Simulation summary

According to PBE+D3, ThMn12-type TiBe₁₂ has a polycrystalline shear modulus G of 153 GPa, a Young's modulus of a randomly oriented polycrystal of 335 GPa, a Poisson's ratio of a randomly oriented polycrystal of 0.0959, an elastic stiffness constant C11 of 396 GPa, an elastic stiffness constant C12 of -5.3 GPa and an elastic stiffness constant C13 of 33.2 GPa. Experiment gives it a shear modulus of 127 GPa (ceramic, ultrasonic velocity), a Young's modulus of 294.9 GPa (polycrystal, nanoindentation) and a Poisson's ratio of 0.099 (D2b).

At the BLYP level, cubic LiI shows a polycrystalline shear modulus G of 8.27 GPa, a Young's modulus of a randomly oriented polycrystal of 21.3 GPa, a Poisson's ratio of a randomly oriented polycrystal of 0.288, an elastic stiffness constant C11 of 22.1 GPa, an elastic stiffness constant C12 of 14.1 GPa and an elastic stiffness constant C13 of 14.1 GPa. Experiment gives it a shear modulus of 10.89 GPa (NaCl structure, polycrystal, 298 K, Voigt-Reuss-Hill average of single-crystal constants, from single-crystal elastic constants), a Young's modulus of 27.45 GPa (NaCl structure, polycrystal, 298 K, Voigt-Reuss-Hill average of single-crystal constants, from single-crystal elastic constants), a Poisson's ratio of 0.262 (NaCl structure, polycrystal, 298 K, Voigt-Reuss-Hill average of single-crystal constants, from single-crystal elastic constants), a C11 of 28.5 GPa (300 K) and a C12 of 14 GPa (rock salt, single crystal).

At the BLYP level, alpha-Zr in P63/mmc shows a polycrystalline shear modulus G of 30.3 GPa, a Young's modulus of a randomly oriented polycrystal of 81.6 GPa, a Poisson's ratio of a randomly oriented polycrystal of 0.347, an elastic stiffness constant C11 of 134 GPa, an elastic stiffness constant C12 of 60.0 GPa and an elastic stiffness constant C13 of 66.0 GPa. As measured, it has a shear modulus of 34.5 GPa (hcp), a Young's modulus of 96 GPa (hcp), a Poisson's ratio of 0.35 (α), a C11 of 143.4 GPa (hcp, single crystal, 298 K), a C12 of 72.5 GPa (alpha, hcp, single crystal, 292.85 K, adiabatic) and a C13 of 65.4 GPa (single crystal, 300 K).

At the revPBE level, ferroelectric LiNbO₃ in R3c shows a polycrystalline shear modulus G of 45.4 GPa, a Young's modulus of a randomly oriented polycrystal of 117 GPa, a Poisson's ratio of a randomly oriented polycrystal of 0.285, an elastic stiffness constant C11 of 164 GPa, an elastic stiffness constant C12 of 50.9 GPa and an elastic stiffness constant C13 of 47.9 GPa. In experiments on it, the shear modulus is 68 GPa, the Young's modulus is 170 GPa, the Poisson's ratio is 0.258 (trigonal, single crystal, 293 K, Hill average of single-crystal constants, adiabatic, resonance), the C11 is 203 GPa (trigonal, 298 K), the C12 is 55.61 GPa (single crystal, constant electric field, ultrasonic) and the C13 is 75 GPa (trigonal, single crystal, 293 K, ultrasonic).

At the B3LYP level, hcp Ho in P6₃/mmc (remark: perhaps far from converged in the k-mesh) shows a polycrystalline shear modulus G of 27.4 GPa, a Young's modulus of a randomly oriented polycrystal of 67.4 GPa, a Poisson's ratio of a randomly oriented polycrystal of 0.231, an elastic stiffness constant C11 of 85.3 GPa, an elastic stiffness constant C12 of 27.1 GPa and an elastic stiffness constant C13 of 21.1 GPa. Experiment gives it a shear modulus of 26.4 GPa (single crystal, Hill average of measured single-crystal constants), a Young's modulus of 66.9 GPa (polycrystal, 298 K), a Poisson's ratio of 0.231 (polycrystal, 295 K), a C11 of 76.5 GPa (single crystal), a C12 of 26 GPa (α, hcp, single crystal, 300 K, adiabatic) and a C13 of 21 GPa (hexagonal, single crystal, 298 K).

According to BLYP, Mg₂Pb in Fm3̄m has a polycrystalline shear modulus G of 21.3 GPa, a Young's modulus of a randomly oriented polycrystal of 51.7 GPa, a Poisson's ratio of a randomly oriented polycrystal of 0.212, an elastic stiffness constant C11 of 53.2 GPa, an elastic stiffness constant C12 of 18.3 GPa and an elastic stiffness constant C13 of 18.3 GPa. When Mg2Pb (Fm-3m) is measured, the shear modulus is 28.3 GPa, the Young's modulus is 68.2 GPa, the Poisson's ratio is 0.21, the C11 is 71.7 GPa and the C12 is 22.1 GPa.

According to PBE+D3, CePO4 in P21/c has a polycrystalline shear modulus G of 51.9 GPa, a Young's modulus of a randomly oriented polycrystal of 135 GPa, a Poisson's ratio of a randomly oriented polycrystal of 0.299, an elastic stiffness constant C11 of 240 GPa, an elastic stiffness constant C12 of 69.9 GPa and an elastic stiffness constant C13 of 68.8 GPa. Experimentally, CePO4 (P21/c) has a shear modulus of 58 GPa (polycrystal) and a Young's modulus of 150 GPa (polycrystal).

According to rVV10, HoMnO₃ in P6₃cm has a polycrystalline shear modulus G of 71.7 GPa, a Young's modulus of a randomly oriented polycrystal of 187 GPa, a Poisson's ratio of a randomly oriented polycrystal of 0.304, an elastic stiffness constant C11 of 217 GPa, an elastic stiffness constant C12 of 106 GPa and an elastic stiffness constant C13 of 125 GPa.

At the RPBE level, alpha-AlO(OH) shows a polycrystalline shear modulus G of 100 GPa, a Young's modulus of a randomly oriented polycrystal of 237 GPa, a Poisson's ratio of a randomly oriented polycrystal of 0.180, an elastic stiffness constant C11 of 263 GPa, an elastic stiffness constant C12 of 84.4 GPa and an elastic stiffness constant C13 of 47.1 GPa. As measured, AlO(OH) (Pnma) has a shear modulus of 117.2 GPa (by Brillouin spectroscopy, on a single crystal).

According to r2SCANh, alpha-SnSe in Pnma has a polycrystalline shear modulus G of 16.3 GPa, a Young's modulus of a randomly oriented polycrystal of 39.8 GPa, a Poisson's ratio of a randomly oriented polycrystal of 0.220, an elastic stiffness constant C11 of 37.5 GPa, an elastic stiffness constant C12 of 9.1 GPa and an elastic stiffness constant C13 of 10.8 GPa. In the lab, it shows a shear modulus of 16 GPa (α), a Young's modulus of 39 GPa (α) and a Poisson's ratio of 0.22 (α).

At the r²SCAN level, Be₃Al₂Si₆O₁₈ in P6/mcc shows a polycrystalline shear modulus G of 79.0 GPa, a Young's modulus of a randomly oriented polycrystal of 208 GPa, a Poisson's ratio of a randomly oriented polycrystal of 0.314, an elastic stiffness constant C11 of 313 GPa, an elastic stiffness constant C12 of 132 GPa and an elastic stiffness constant C13 of 124 GPa. Experimentally, it has a shear modulus of 79.2 GPa (beryl, 298 K, Voigt-Reuss-Hill average), a Poisson's ratio of 0.309 (beryl, single crystal, 298 K, sample of density 2.698 g/cm3, Hill average from single-crystal elastic constants, ultrasonic pulse), a C11 of 308.5 GPa (hexagonal, single crystal, 298 K), a C12 of 128.9 GPa (hexagonal, single crystal, 298 K) and a C13 of 118.5 GPa (hexagonal, single crystal, 298 K).

At the vdW-DF2 level, Mg7Si4O14(OH)2 in C2 shows a polycrystalline shear modulus G of 83.9 GPa, a Young's modulus of a randomly oriented polycrystal of 206 GPa and a Poisson's ratio of a randomly oriented polycrystal of 0.228.

At the optB88-vdW level, ZrW2O8 in P213 shows a polycrystalline shear modulus G of 29.7 GPa, a Young's modulus of a randomly oriented polycrystal of 80.7 GPa, a Poisson's ratio of a randomly oriented polycrystal of 0.356, an elastic stiffness constant C11 of 145 GPa, an elastic stiffness constant C12 of 67.9 GPa and an elastic stiffness constant C13 of 67.9 GPa. Measurements on it find a C11 of 128.4 GPa (alpha, cubic, 300 K, resonant ultrasound) and a C12 of 75.5 GPa (0 K, resonant ultrasound).

According to BEEF-vdW, rock-salt YSb in Fm3̄m has a polycrystalline shear modulus G of 35.5 GPa, a Young's modulus of a randomly oriented polycrystal of 88.5 GPa, a Poisson's ratio of a randomly oriented polycrystal of 0.245, an elastic stiffness constant C11 of 142 GPa, an elastic stiffness constant C12 of 15.7 GPa and an elastic stiffness constant C13 of 15.7 GPa.

According to SCAN, natalyite (NaVSi₂O₆) has a polycrystalline shear modulus G of 75.9 GPa, a Young's modulus of a randomly oriented polycrystal of 190 GPa, a Poisson's ratio of a randomly oriented polycrystal of 0.251, an elastic stiffness constant C11 of 230 GPa, an elastic stiffness constant C12 of 95.2 GPa and an elastic stiffness constant C13 of 56.6 GPa.

According to MS2, sillenite-type Bi₁₂SiO₂₀ has a polycrystalline shear modulus G of 33.4 GPa, a Young's modulus of a randomly oriented polycrystal of 85.2 GPa, a Poisson's ratio of a randomly oriented polycrystal of 0.277, an elastic stiffness constant C11 of 129 GPa, an elastic stiffness constant C12 of 31.1 GPa and an elastic stiffness constant C13 of 31.1 GPa. Measurements on Bi12SiO20 (I23) find a shear modulus of 33 GPa, a Young's modulus of 84 GPa, a Poisson's ratio of 0.28, a C11 of 129.8 GPa and a C12 of 29.4 GPa (sillenite).

According to PBE0, 1T-TiSe₂ has a polycrystalline shear modulus G of 14.0 GPa, a Young's modulus of a randomly oriented polycrystal of 33.3 GPa, a Poisson's ratio of a randomly oriented polycrystal of 0.188, an elastic stiffness constant C11 of 115 GPa, an elastic stiffness constant C12 of 23.2 GPa and an elastic stiffness constant C13 of 0.9 GPa. As measured, TiSe2 (P-3m1) has a C11 of 120 GPa (trigonal, single crystal, inelastic neutron scattering) and a C12 of 42 GPa (trigonal, single crystal, inelastic neutron scattering).

At the PBE0 level, spinel ZnCr2S4 in Fd-3m shows a polycrystalline shear modulus G of 47.7 GPa, a Young's modulus of a randomly oriented polycrystal of 123 GPa, a Poisson's ratio of a randomly oriented polycrystal of 0.288, an elastic stiffness constant C11 of 146 GPa, an elastic stiffness constant C12 of 72.2 GPa and an elastic stiffness constant C13 of 72.2 GPa.

At the AM05 level, NbRh3 in Pm-3m shows a polycrystalline shear modulus G of 169 GPa, a Young's modulus of a randomly oriented polycrystal of 422 GPa, a Poisson's ratio of a randomly oriented polycrystal of 0.252, an elastic stiffness constant C11 of 450 GPa, an elastic stiffness constant C12 of 201 GPa and an elastic stiffness constant C13 of 201 GPa.

According to revPBE, RhSb3 in Im-3 has a polycrystalline shear modulus G of 50.4 GPa, a Young's modulus of a randomly oriented polycrystal of 126 GPa, a Poisson's ratio of a randomly oriented polycrystal of 0.250, an elastic stiffness constant C11 of 164 GPa, an elastic stiffness constant C12 of 43.4 GPa and an elastic stiffness constant C13 of 43.4 GPa.

At the optB86b-vdW level, rock-salt YbP shows a polycrystalline shear modulus G of 41.9 GPa, a Young's modulus of a randomly oriented polycrystal of 105 GPa, a Poisson's ratio of a randomly oriented polycrystal of 0.255, an elastic stiffness constant C11 of 183 GPa, an elastic stiffness constant C12 of 15.7 GPa and an elastic stiffness constant C13 of 15.7 GPa. When it is measured, the C11 is 270.3 GPa (NaCl structure, single crystal, Brillouin scattering) and the C12 is 150.4 GPa (NaCl structure, single crystal, Brillouin scattering).

According to BLYP, Zr₂InC MAX phase in P6₃/mmc has a polycrystalline shear modulus G of 72.8 GPa, a Young's modulus of a randomly oriented polycrystal of 178 GPa, a Poisson's ratio of a randomly oriented polycrystal of 0.222, an elastic stiffness constant C11 of 226 GPa, an elastic stiffness constant C12 of 57.2 GPa and an elastic stiffness constant C13 of 51.5 GPa.

At the PBEsol level, rock-salt NaI shows a polycrystalline shear modulus G of 9.17 GPa, a Young's modulus of a randomly oriented polycrystal of 23.3 GPa, a Poisson's ratio of a randomly oriented polycrystal of 0.272, an elastic stiffness constant C11 of 35.9 GPa, an elastic stiffness constant C12 of 7.6 GPa and an elastic stiffness constant C13 of 7.6 GPa. Experiment gives NaI (Fm-3m) a shear modulus of 8.5 GPa (cubic, 293 K, polycrystal average from single-crystal data), a Young's modulus of 22 GPa, a Poisson's ratio of 0.28 (single crystal, 300 K, isotropic average of handbook single-crystal elastic constants), a C11 of 30.3 GPa (295 K) and a C12 of 9.12 GPa (single crystal, 300 K).

According to r²SCAN, rock-salt CaSe has a polycrystalline shear modulus G of 36.2 GPa, a Young's modulus of a randomly oriented polycrystal of 88.1 GPa, a Poisson's ratio of a randomly oriented polycrystal of 0.218, an elastic stiffness constant C11 of 116 GPa, an elastic stiffness constant C12 of 19.9 GPa and an elastic stiffness constant C13 of 19.9 GPa.

According to B3LYP, YB₆ in Pm3̄m has a polycrystalline shear modulus G of 77.9 GPa, a Young's modulus of a randomly oriented polycrystal of 203 GPa, a Poisson's ratio of a randomly oriented polycrystal of 0.306, an elastic stiffness constant C11 of 465 GPa, an elastic stiffness constant C12 of 29.6 GPa and an elastic stiffness constant C13 of 29.6 GPa. In the lab, it shows a Young's modulus of 383 GPa.

At the r2SCAN+D4 level, brucite (Mg(OH)₂) shows a polycrystalline shear modulus G of 44.3 GPa, a Young's modulus of a randomly oriented polycrystal of 106 GPa, a Poisson's ratio of a randomly oriented polycrystal of 0.197, an elastic stiffness constant C11 of 176 GPa, an elastic stiffness constant C12 of 49.3 GPa and an elastic stiffness constant C13 of 15.3 GPa. Experimentally, Mg(OH)2 (P-3m1) has a shear modulus of 35.8 GPa (Brillouin elastic constants), a C11 of 156.7 GPa (brucite, trigonal, single crystal, 300 K, Brillouin scattering), a C12 of 44.4 GPa (brucite (CdI2-type, trigonal), single crystal, 300 K, Brillouin spectroscopy) and a C13 of 12 GPa (brucite, trigonal, single crystal, 300 K, Brillouin scattering).

At the optB88-vdW level, zinc-blende InAs shows a polycrystalline shear modulus G of 24.7 GPa, a Young's modulus of a randomly oriented polycrystal of 63.5 GPa, a Poisson's ratio of a randomly oriented polycrystal of 0.287, an elastic stiffness constant C11 of 70.9 GPa, an elastic stiffness constant C12 of 39.0 GPa and an elastic stiffness constant C13 of 39.0 GPa. Experiment gives InAs (F-43m) a shear modulus of 29.5 GPa (isotropic average of measured elastic constants), a Young's modulus of 74 GPa, a Poisson's ratio of 0.282 (isotropic average of measured elastic constants), a C11 of 83.3 GPa (cubic, 298 K) and a C12 of 45.3 GPa.

According to vdW-DF3-opt2, LiSrAlF₆ in P3̄1c has a polycrystalline shear modulus G of 32.1 GPa, a Young's modulus of a randomly oriented polycrystal of 82.6 GPa, a Poisson's ratio of a randomly oriented polycrystal of 0.286, an elastic stiffness constant C11 of 106 GPa, an elastic stiffness constant C12 of 38.8 GPa and an elastic stiffness constant C13 of 47.6 GPa. In the lab, it shows a Young's modulus of 109 GPa (trigonal, 300 K).

At the r²SCAN level, cubic RbCaF₃ shows a polycrystalline shear modulus G of 29.7 GPa, a Young's modulus of a randomly oriented polycrystal of 75.6 GPa, a Poisson's ratio of a randomly oriented polycrystal of 0.271, an elastic stiffness constant C11 of 121 GPa, an elastic stiffness constant C12 of 22.1 GPa and an elastic stiffness constant C13 of 22.1 GPa. In experiments on it, the shear modulus is 27.28 GPa (cubic perovskite, 298 K, Hill average of measured single-crystal elastic constants, ultrasonic pulse) and the Poisson's ratio is 0.27 (perovskite, 298 K, Hill average of measured single-crystal constants, ultrasonic pulse).

At the rev-vdW-DF2 level, YAl2 in Fd-3m shows a polycrystalline shear modulus G of 62.6 GPa, a Young's modulus of a randomly oriented polycrystal of 150 GPa, a Poisson's ratio of a randomly oriented polycrystal of 0.196, an elastic stiffness constant C11 of 176 GPa, an elastic stiffness constant C12 of 34.7 GPa and an elastic stiffness constant C13 of 34.7 GPa. Experiment gives it a C11 of 171 GPa.

At the revPBE+D3 level, BaMnF4 in Cmc21 shows a polycrystalline shear modulus G of 19.7 GPa, a Young's modulus of a randomly oriented polycrystal of 52.2 GPa, a Poisson's ratio of a randomly oriented polycrystal of 0.325, an elastic stiffness constant C11 of 113 GPa, an elastic stiffness constant C12 of 34.1 GPa and an elastic stiffness constant C13 of 50.7 GPa.

According to optB86b-vdW, triclinic CuWO4 in P-1 has a polycrystalline shear modulus G of 53.5 GPa, a Young's modulus of a randomly oriented polycrystal of 138 GPa, a Poisson's ratio of a randomly oriented polycrystal of 0.291, an elastic stiffness constant C11 of 173 GPa, an elastic stiffness constant C12 of 104 GPa and an elastic stiffness constant C13 of 97.6 GPa.